[PET-OMat-S (machine-learned potential)] Ti4CrC2N3 [R3m] (remark: without LO-TO splitting): highest zone-center phonon frequency = 681 cm⁻¹
[DFT (r2SCAN)] Ti2Cu3Ni [Cmmm] (remark: without LO-TO splitting): highest zone-center phonon frequency = 263 cm⁻¹
[hybrid DFT (HSE06)] Sc2Ni3 [Cmce] (remark: without LO-TO splitting): highest zone-center phonon frequency = 329 cm⁻¹
[MACE-MPA-0+D3(BJ) (machine-learned potential)] C17H22B10 [P-1], at 1.5 gigapascals (remark: without LO-TO splitting): highest zone-center phonon frequency = 3154 cm⁻¹
[DFT (PBEsol)] Pb6S2SeTe3 [C2/m] (remark: without LO-TO splitting): highest zone-center phonon frequency = 159 cm⁻¹
[DFT (PBEsol)] CoRuNi2Cu8 [I4/mmm] (remark: without LO-TO splitting): highest zone-center phonon frequency = 279 cm⁻¹
[PET-OMat-S (machine-learned potential)] Co6PdPt3Ni4 [P1] (remark: without LO-TO splitting): highest zone-center phonon frequency = 253 cm⁻¹
[DFT (PBEsol)] Mg4S2SeTe [P3m1], +2% (0001) biaxial strain (remark: without LO-TO splitting): highest zone-center phonon frequency = 349 cm⁻¹
[HSE06+D3] beta-indium(II) selenide [P63/mmc], at 1 gigapascals (remark: without LO-TO splitting): highest zone-center phonon frequency = 235 cm⁻¹ [observed: InSe (P63/mmc) at ambient pressure: highest zone-centre phonon 227 cm⁻¹ (micro-Raman at room temperature)]
[MACE-MPA-0+D3(BJ) (machine-learned potential)] C34H28N4 [C2/m] (remark: without LO-TO splitting): highest zone-center phonon frequency = 3119 cm⁻¹
[DFT (r2SCAN)] Co7SnAl4 [P-3m1] (remark: doubtful; without LO-TO splitting): highest zone-center phonon frequency = 366 cm⁻¹
[PET-OMat-S (machine-learned potential)] Ca4CdSn2 [R-3m] (remark: without LO-TO splitting): highest zone-center phonon frequency = 171 cm⁻¹
[rVV10] NbW2MoTe8 [P3m1] (remark: without LO-TO splitting): highest zone-center phonon frequency = 265 cm⁻¹
[rVV10] Zr2I5F [Amm2] (remark: without LO-TO splitting): highest zone-center phonon frequency = 419 cm⁻¹
[SevenNet-l3i5+D3(BJ) (machine-learned potential)] KCdCO3Cl [P-6m2] (remark: without LO-TO splitting): highest zone-center phonon frequency = 1381 cm⁻¹
[AM05] KBaBi [P-62m] (remark: without LO-TO splitting): highest zone-center phonon frequency = 151 cm⁻¹
[GAM] CaSiSe3 [Pm-3m] (remark: without LO-TO splitting): highest zone-center phonon frequency = 141 cm⁻¹
[MACE-MPA-0 (machine-learned potential)] MnPtFe6 [P-6m2] (remark: without LO-TO splitting): highest zone-center phonon frequency = 223 cm⁻¹
[DFT (PBEsol)] CoAgSn6 [R-3] (remark: without LO-TO splitting): highest zone-center phonon frequency = 255 cm⁻¹
[SevenNet-l3i5 (machine-learned potential)] Ca8Mg6AlCd [Cmmm] (remark: without LO-TO splitting): highest zone-center phonon frequency = 184 cm⁻¹
[SevenNet-l3i5 (machine-learned potential)] Ni3PdPt4Pb4 [Cm] (remark: without LO-TO splitting): highest zone-center phonon frequency = 180 cm⁻¹
[PET-OMat-S (machine-learned potential)] Al4Ru5 [I4/mmm] (remark: without LO-TO splitting): highest zone-center phonon frequency = 294 cm⁻¹
[PET-OMat-S (machine-learned potential)] Ni3AuCu2 [P6/mmm] (remark: without LO-TO splitting): highest zone-center phonon frequency = 292 cm⁻¹
[PET-OMat-S (machine-learned potential)] Cd3SbCl3 [Pm] (remark: without LO-TO splitting): highest zone-center phonon frequency = 224 cm⁻¹